compound; symmetry; case; method; remark; result; expt.
L12 TiRh3; -; -; revPBE; -; volume 14 A^3/atom; volume 13.96 Å³/atom (diffraction)
ZrCl4; P2/c; -; r2SCAN; -; binding energy per atom relative to free atoms 4.28 eV/atom; cohesive energy 4.28 eV per atom (heats of formation)
α-AgGaO2; -; -; revPBE+D3; -; "C33 414 GPa; C44 11.1 GPa; C66 77.3 GPa"; -
MgGa2S4; C2/c; -; BLYP; -; volume 23 A^3/atom; volume 20.81 Å³/atom (diffraction)
tetragonal CsAuCl3 perovskite; I4/mmm; -; r2SCAN; -; volume 31 A^3/atom; volume 30.49 Å³/atom (diffraction)
lacunar spinel GaNb4S8; -; -; RPBE; -; volume 20 A^3/atom; volume 19.15 Å³/atom (50 K, diffraction)
Ba6BiB3S12; P21/c; using the r2SCAN-rVV10 relaxed structure; B3LYP; it relaxed far from the starting structure; calculated electronic band gap 3.9 eV; -
CaBi2; Cmcm; -; rVV10; -; ΔH_f -0.5 eV/atom; -
ordered Ba0.5Sr0.5TiO3; Fm-3m; -; rev-vdW-DF2; -; lattice parameter a 7.912 Å; -
IrSn2; Fm-3m; -; r2SCAN; -; ΔH_f -0.3 eV/atom; -
hexagonal CdSe; -; -; revPBE; of the electrons alone, at long wavelengths; "index of refraction 2.74; birefringence Δn 0.0129"; refractive index 2.56 (low-intensity index), size of the birefringence 0.019 (single crystal, positive uniaxial)
CsAg5Te3; P42/mnm; -; r²SCAN0; -; volume 28 A^3/atom; volume 27.51 Å³/atom (diffraction)
gamma-CuI; F-43m; -; RPBE; of the electrons alone, at long wavelengths; "index of refraction 2.45; birefringence Δn 0.000"; refractive index 2.346 (at 589.3 nm)
α-SnSe; Pnma; -; HSE06+D3; -; K_0 42 GPa; bulk modulus 31.1 GPa (alpha-SnSe, GeS type, orthorhombic Pnma, synchrotron powder XRD in DAC)
Tl6SeI4; P4/mnc; -; HSE06+D3; -; volume 35 A^3/atom; volume 37.04 Å³/atom (diffraction)
vacancy-ordered double perovskite Cs2TeBr6; -; -; r²SCAN, corrected for spin-orbit coupling; -; ΔH_f -1.2 eV/atom; -
trirutile CoSb2O6; -; -; revPBE; in its own antiferromagnetic order; magnetic moment 0.0 μ_B/atom; -
SrHI3O9; P21/c; -; LAK; -; ΔH_f -1.0 eV/atom; -
full-Heusler Ru2TiSi; -; -; r²SCAN+D3; -; ΔH_f -1.0 eV/atom; -
K2AgIn3Se6; C2/c; -; r²SCANh; -; calculated electronic band gap 2.2 eV; -
CsBi3Se5; Pnma; -; r²SCAN+rVV10; -; binding energy per atom relative to free atoms 3.12 eV/atom; -
L12 PtCu3; -; -; HSE06; -; lattice parameter a 3.713 Å; a = 3.682 Å (ordered Cu3Au type)
hcp Y; -; -; PBE; -; "aggregate shear modulus 26.4 GPa; aggregate Young's modulus 65.3 GPa; isotropic Poisson ratio ν 0.236; C11 77.2 GPa; C12 25.0 GPa; C13 21.4 GPa"; shear modulus 25.6 GPa (hexagonal), Young's modulus 65 GPa, Poisson's ratio 0.265 (hcp, production-grade metal), C11 78 GPa, C12 29.2 GPa (295 K, measured values compiled by Hearmon), C13 21 GPa (hcp, single crystal, 350 K)
BiCuOSe; P4/nmm; -; r²SCAN+D4; -; "C33 110 GPa; C44 30.2 GPa; C66 46.5 GPa"; -
h-HoMnO3; -; -; RPBE; -; K_0 135 GPa; -
Li(H2SeO3)(HSeO3); Pc; -; vdW-DF2; -; ΔH_f -1.1 eV/atom; formation enthalpy -1371.7 kJ/mol (single crystal, 298.15 K, solution calorimetry)
chalcopyrite CuInTe2; -; using the r2SCAN-rVV10 relaxed structure; HISS; -; calculated electronic band gap 1.4 eV; band gap 0.95 eV (chalcopyrite, 298 K)
orthorhombic SrHfO3; Pnma; -; PBE0; -; volume 14 A^3/atom; -
rutile MnF2; -; -; PBE; -; volume 14 A^3/atom; volume 13.10 Å³/atom (diffraction)
Mo2BC; Cmcm; -; LAK; -; ΔH_f -0.2 eV/atom; -
tetragonal Fe2B; I4/mcm; -; RPBE; -; Fe spin moment 2.02 μ_B; ordered moment 1.9 μB (tetragonal CuAl2-type, for Fe)
Heusler Co2TiSn; Fm-3m; -; vdW-DF-cx; -; ΔH_f -0.4 eV/atom; formation enthalpy -154 kJ/mol, or -0.398 eV/atom (powder, 298 K, high-temperature direct synthesis calorimetry)